According to DD-RSH-CAM, Ti2Fe3Sb2 (R3m) has a computed widest gap near the Fermi level of 1.422 eV and a computed gap between filled and empty levels of 1.422 eV. At the hybrid DFT (HSE06) level, P_S (5-fold site) in AlRbS2 (Ama2) (1/16 substitution) shows a computed widest gap near the Fermi level of 2.023 eV, a computed gap between filled and empty levels of 1.966 eV, a net spin moment of the cell of 1 μB and a largest spin moment on one atom of 0.448 μB. According to B3PW91, Zn_Cr in Cr2MgTe4 (I4_1/amd) (1/8 substitution) has a computed widest gap near the Fermi level of 0.635 eV, a computed gap between filled and empty levels of 0.000 eV, a net spin moment of the cell of 20 μB and a largest spin moment on one atom of 3.267 μB. At the hybrid DFT (HSE06) level, Se_Te in bismuth oxytelluride (I4/mmm) (1/5 substitution) shows a computed widest gap near the Fermi level of 0.467 eV and a computed gap between filled and empty levels of 0.467 eV. According to DFT (LDA), neutral Se_Au in AuK3Se2 (R-3c) (24-atom supercell) has a computed widest gap near the Fermi level of 1.898 eV and a computed gap between filled and empty levels of 0.000 eV. At the hybrid DFT (HSE06) level, O_F in PdSrF6 (R-3m) (1/24 substitution) shows a computed widest gap near the Fermi level of 3.709 eV, a computed gap between filled and empty levels of 3.709 eV, a net spin moment of the cell of 1 μB and a largest spin moment on one atom of 0.844 μB. According to HISS, neutral S_Se in Li2K2SSe (P4mm) (24-atom supercell) has a computed widest gap near the Fermi level of 4.273 eV and a computed gap between filled and empty levels of 4.273 eV. According to hybrid DFT (HSE06), GaAl5N5P (R3) has a computed widest gap near the Fermi level of 3.354 eV and a computed gap between filled and empty levels of 3.354 eV. According to DFT (LDA), Cu_Ta (site 1 of 2) in Ta4SrO11 (P6_322) (1/8 substitution) has a computed widest gap near the Fermi level of 2.952 eV and a computed gap between filled and empty levels of 0.176 eV. At the vdW-DF-cx level, C_O (5-fold site) in orthorhombic yttrium orthoaluminate (1/24 substitution) shows a computed widest gap near the Fermi level of 2.950 eV and a computed gap between filled and empty levels of 0.797 eV. According to DFT (PBEsol), neutral Ga_Sc (site 1 of 2) in GaIn3Sc2N6 (P3m1) (36-atom supercell) has a computed widest gap near the Fermi level of 1.253 eV and a computed gap between filled and empty levels of 1.253 eV. According to hybrid DFT (HSE06), W_V in tetragonal zircon bismuth vanadate (I4_1/amd) (dopant: W, 12.5%) (remark: doubtful) has a computed widest gap near the Fermi level of 2.102 eV. According to MS-PBEl, CsSiTe3 (Cc) has a computed widest gap near the Fermi level of 1.580 eV and a computed gap between filled and empty levels of 1.580 eV. At the B3LYP level, Cu substituting for Hg (next to 2 Se and 2 Te) in Cd3Hg2Se4Te (P1) (1 in 6) shows a computed widest gap near the Fermi level of 0.329 eV and a computed gap between filled and empty levels of 0.000 eV. According to DFT (PBEsol), neutral V_Na in Be4NaAs3 (R-3m) (32-atom supercell) has a computed widest gap near the Fermi level of 0.284 eV and a computed gap between filled and empty levels of 0.000 eV. Experiment gives undoped ScBa2SbO6 (Fm-3m) a band gap of 4.2 eV (powder, diffuse reflectance). According to HISS, Bi_Sb in double perovskite ScBa2SbO6 (1/4 substitution) has a computed widest gap near the Fermi level of 4.310 eV and a computed gap between filled and empty levels of 4.310 eV.